Calculated properties

| formula | space group | case | lab value | method | remark | result |
|---|---|---|---|---|---|---|
| ZrSnSe2Te2 | - | isolated sheet, isotropic in-plane strain of +2.4% | - | GGA-PBE | doubtful | electronic density of states near the Fermi level (within about 0.2 eV) 0.243 states/eV per atom |
| rocksalt LaP | - | biaxial ε_∥ = -3%, (001) plane | unstrained LaP (Fm-3m): volume 27.18 Å³/atom (diffraction) | PBE+D3(BJ) | - | mean atomic volume 25.6 Å³/atom |
| orthorhombic InGa3As3Bi | Amm2 | - | - | SevenNet-0 (machine-learned potential) | - | mean atomic volume 27.5 Å³/atom |
| WNb2C3 | P-3m1 | +1% biaxial strain in the (0001) plane | - | PET-OMAD-S (machine-learned potential) | - | mean atomic volume 10.9 Å³/atom |